DFT results

Crystal & Method & Remark & Highest phonon wavenumber at q = 0 (without LO–TO splitting) [1/cm] & experimental value \\
\hline
rhombohedral molybdenum disulfide & SevenNet-0+D3(BJ) (machine-learned potential) & without LO-TO splitting & 420 & MoS2 (P63/mmc): highest zone-centre phonon 470 cm⁻¹ (300 K, infrared reflectivity) \\